First-principles data

Measurements on AlTi3C (Pm-3m) find a shear modulus of 83.4 GPa (powder), a Young's modulus of 208.9 GPa (powder) and a Poisson's ratio of 0.25 (powder). At the MACE-MPA-0 (machine-learned potential) level, P-AlTi3C shows a Voigt–Reuss–Hill shear modulus of 87.16 GPa, an aggregate Young's modulus Y (VRH) of 220.8 GPa, an elastic stiffness c11 of 280.7 GPa, an elastic stiffness c12 of 95.90 GPa, an elastic stiffness c44 of 83.82 GPa and a Poisson's ratio (Hill) of 0.266.
At the PET-OMat-S (machine-learned potential) level, Sr4Pd2LiCuAs4 [Imm2] shows a Voigt–Reuss–Hill shear modulus of 27.82 GPa, an aggregate Young's modulus Y (VRH) of 71.15 GPa, a highest Γ-point phonon frequency of the simulation cell of 410.6 1/cm, a mixing enthalpy with respect to P-6m2 Sr2PdCuAs2 and P-6m2 Sr2PdLiAs2 of 0.254 meV atom⁻¹, a Poisson's ratio (Hill) of 0.279 and a longitudinal wave velocity of the polycrystalline aggregate of 4.090 km s⁻¹.
At the PET-OMat-S (machine-learned potential) level, Al2Ga2N3P [R3m] shows a Voigt–Reuss–Hill shear modulus of 75.40 GPa, an aggregate Young's modulus Y (VRH) of 190.9 GPa, an elastic stiffness c11 of 242.4 GPa, an elastic stiffness c12 of 76.66 GPa, an elastic stiffness c13 of 71.80 GPa and an elastic stiffness c33 of 302.7 GPa.
According to PET-OMat-S (machine-learned potential), Au2Nb [Cmmm] has a Voigt–Reuss–Hill shear modulus of 67.12 GPa, an aggregate Young's modulus Y (VRH) of 179.3 GPa, a Poisson's ratio (Hill) of 0.336, a longitudinal wave velocity of the polycrystalline aggregate of 4.197 km s⁻¹, a transverse wave speed c_T in a polycrystalline solid of 2.086 km s⁻¹ and a Debye temperature from elastic constants of 268.6 K.
According to PET-OMat-S (machine-learned potential), Ir3Ge [I4/mcm] has a Voigt–Reuss–Hill shear modulus of 103.3 GPa, an aggregate Young's modulus Y (VRH) of 275.3 GPa, an elastic stiffness c11 of 419.9 GPa, an elastic stiffness c12 of 189.7 GPa, an elastic stiffness c13 of 203.2 GPa and an elastic stiffness c33 of 435.3 GPa.
According to EAM (force field), Cu3Ag [R-3m] has a Voigt–Reuss–Hill shear modulus of 48.04 GPa, an aggregate Young's modulus Y (VRH) of 129.7 GPa, an elastic stiffness c11 of 245.2 GPa, an elastic stiffness c12 of 118.7 GPa, an elastic stiffness c13 of 92.04 GPa and an elastic stiffness c33 of 209.5 GPa.
According to MACE-MPA-0 (machine-learned potential), In2Sc6O [Fm-3m] has a Voigt–Reuss–Hill shear modulus of 46.79 GPa, an aggregate Young's modulus Y (VRH) of 115.5 GPa, an elastic stiffness c11 of 114.0 GPa, an elastic stiffness c12 of 51.82 GPa, an elastic stiffness c44 of 61.52 GPa and a Poisson's ratio (Hill) of 0.235.
At the PET-OMat-S (machine-learned potential) level, BiSnIn [I4mm] shows a Voigt–Reuss–Hill shear modulus of 5.75 GPa, an aggregate Young's modulus Y (VRH) of 16.50 GPa, an elastic stiffness c11 of 45.87 GPa, an elastic stiffness c12 of 40.17 GPa, an elastic stiffness c13 of 39.22 GPa and an elastic stiffness c33 of 57.42 GPa.
According to PET-MAD-S 1.6 (machine-learned potential), Sn3CSi12 [Fmm2] has a Voigt–Reuss–Hill shear modulus of 51.13 GPa, an aggregate Young's modulus Y (VRH) of 127.1 GPa, a highest Γ-point phonon frequency of the simulation cell of 640.7 1/cm, a Poisson's ratio (Hill) of 0.243, a longitudinal wave velocity of the polycrystalline aggregate of 6.548 km s⁻¹ and a transverse wave speed c_T in a polycrystalline solid of 3.815 km s⁻¹.
According to PET-MAD-S 1.6+D3(BJ) (machine-learned potential), Hf3S2Se2Te2 [C2] has a Voigt–Reuss–Hill shear modulus of 22.46 GPa, an aggregate Young's modulus Y (VRH) of 54.03 GPa and a Poisson's ratio (Hill) of 0.203.
At the PET-MAD-S 1.6 (machine-learned potential) level, Na2FrAsS4 [I-42m] shows a Voigt–Reuss–Hill shear modulus of 5.70 GPa, an aggregate Young's modulus Y (VRH) of 15.82 GPa, an elastic stiffness c11 of 40.99 GPa, an elastic stiffness c12 of 23.61 GPa, an elastic stiffness c13 of 15.26 GPa and an elastic stiffness c33 of 29.31 GPa.
At the PET-MAD-S 1.6 (machine-learned potential) level, Bi2Ag3Rb2Cs [R-3m] shows a Voigt–Reuss–Hill shear modulus of 8.35 GPa, an aggregate Young's modulus Y (VRH) of 21.36 GPa, an elastic stiffness c11 of 26.14 GPa, an elastic stiffness c12 of 10.82 GPa, an elastic stiffness c13 of 10.71 GPa and an elastic stiffness c33 of 28.87 GPa.
According to MACE-MPA-0 (machine-learned potential), Y2Ir3Rh [R-3m] has a Voigt–Reuss–Hill shear modulus of 67.12 GPa, an aggregate Young's modulus Y (VRH) of 179.5 GPa, an elastic stiffness c11 of 282.5 GPa, an elastic stiffness c12 of 144.4 GPa, an elastic stiffness c13 of 130.5 GPa and an elastic stiffness c33 of 274.7 GPa.
At the SevenNet-0 (machine-learned potential) level, RuTa11 [Immm] shows a Voigt–Reuss–Hill shear modulus of 18.82 GPa, an aggregate Young's modulus Y (VRH) of 54.79 GPa, a Poisson's ratio (Hill) of 0.456, a longitudinal wave velocity of the polycrystalline aggregate of 3.779 km s⁻¹, a transverse wave speed c_T in a polycrystalline solid of 1.078 km s⁻¹ and a Debye temperature from elastic constants of 140.0 K.
According to PET-MAD-S 1.6+D3(BJ) (machine-learned potential), Hg2Zn2MgSe2Te3 [P1] has a Voigt–Reuss–Hill shear modulus of 17.33 GPa, an aggregate Young's modulus Y (VRH) of 46.26 GPa, a highest Γ-point phonon frequency of the simulation cell of 285.6 1/cm, a Poisson's ratio (Hill) of 0.335, a longitudinal wave velocity of the polycrystalline aggregate of 3.347 km s⁻¹ and a transverse wave speed c_T in a polycrystalline solid of 1.667 km s⁻¹.
At the SevenNet-0 (machine-learned potential) level, NbZr5C5 [C2/m] shows a Voigt–Reuss–Hill shear modulus of 103.1 GPa, an aggregate Young's modulus Y (VRH) of 266.6 GPa, a Poisson's ratio (Hill) of 0.293, a longitudinal wave velocity of the polycrystalline aggregate of 7.326 km s⁻¹, a transverse wave speed c_T in a polycrystalline solid of 3.961 km s⁻¹ and a Debye temperature from elastic constants of 546.1 K.
At the SevenNet-0 (machine-learned potential) level, Ni2Pd5 [I4/mmm] shows a Voigt–Reuss–Hill shear modulus of 50.66 GPa, an aggregate Young's modulus Y (VRH) of 138.8 GPa, an elastic stiffness c11 of 251.6 GPa, an elastic stiffness c12 of 113.2 GPa, an elastic stiffness c13 of 169.9 GPa and an elastic stiffness c33 of 196.2 GPa.
At the PET-OMat-S (machine-learned potential) level, ordered Hf2.5Zr0.5Co2 [P4/mmm] shows a Voigt–Reuss–Hill shear modulus of 52.70 GPa, an aggregate Young's modulus Y (VRH) of 139.9 GPa, an elastic stiffness c11 of 217.5 GPa, an elastic stiffness c12 of 101.1 GPa, an elastic stiffness c13 of 99.13 GPa and an elastic stiffness c33 of 187.4 GPa.
At the PET-OMat-S (machine-learned potential) level, Rh3Li2NaS6 [R-3] shows a Voigt–Reuss–Hill shear modulus of 33.12 GPa, an aggregate Young's modulus Y (VRH) of 85.44 GPa, a highest Γ-point phonon frequency of the simulation cell of 345.7 1/cm, a mixing enthalpy with respect to P-3m1 LiRhS2 and P-3m1 NaRhS2 of 16.50 meV atom⁻¹, a Poisson's ratio (Hill) of 0.290 and a longitudinal wave velocity of the polycrystalline aggregate of 5.024 km s⁻¹.
According to SevenNet-l3i5 (machine-learned potential), Ti2La4N4Te3S [Amm2] has a Voigt–Reuss–Hill shear modulus of 35.78 GPa, an aggregate Young's modulus Y (VRH) of 88.87 GPa, a highest Γ-point phonon frequency of the simulation cell of 584.0 1/cm, a mixing enthalpy with respect to I4/mmm La2TiN2S2 and I4/mmm La2TiN2Te2 of 12.86 meV atom⁻¹, a Poisson's ratio (Hill) of 0.242 and a longitudinal wave velocity of the polycrystalline aggregate of 4.088 km s⁻¹.
According to PBEsol, Tl2NaKCl8 [I-4] has a Voigt–Reuss–Hill shear modulus of 4.72 GPa, an aggregate Young's modulus Y (VRH) of 12.84 GPa, a highest Γ-point phonon frequency of the simulation cell of 273.1 1/cm, a mixing enthalpy with respect to I41/a KTlCl4 and I41/a NaTlCl4 of 5.107 meV atom⁻¹, a Poisson's ratio (Hill) of 0.360 and a longitudinal wave velocity of the polycrystalline aggregate of 2.410 km s⁻¹.
At the MACE-MPA-0 (machine-learned potential) level, LaPdRh3Hg [R3m] shows a Voigt–Reuss–Hill shear modulus of 35.27 GPa, an aggregate Young's modulus Y (VRH) of 96.33 GPa, a highest Γ-point phonon frequency of the simulation cell of 218.7 1/cm, a mixing enthalpy with respect to F-43m LaPd4Hg and F-43m LaRh4Hg of 19.69 meV atom⁻¹, a Poisson's ratio (Hill) of 0.365 and a longitudinal wave velocity of the polycrystalline aggregate of 3.863 km s⁻¹.
According to PET-OMat-S (machine-learned potential), RuOsK2O6 [R-3m] has a Voigt–Reuss–Hill shear modulus of 85.11 GPa, an aggregate Young's modulus Y (VRH) of 215.5 GPa, an elastic stiffness c11 of 266.8 GPa, an elastic stiffness c12 of 95.69 GPa, an elastic stiffness c13 of 98.68 GPa and an elastic stiffness c33 of 261.9 GPa.
At the PET-OMat-S (machine-learned potential) level, ZrMo2Ga4 [I4/mmm] shows a Voigt–Reuss–Hill shear modulus of 85.80 GPa, an aggregate Young's modulus Y (VRH) of 214.4 GPa, an elastic stiffness c11 of 247.8 GPa, an elastic stiffness c12 of 116.0 GPa, an elastic stiffness c13 of 64.95 GPa and an elastic stiffness c33 of 295.7 GPa.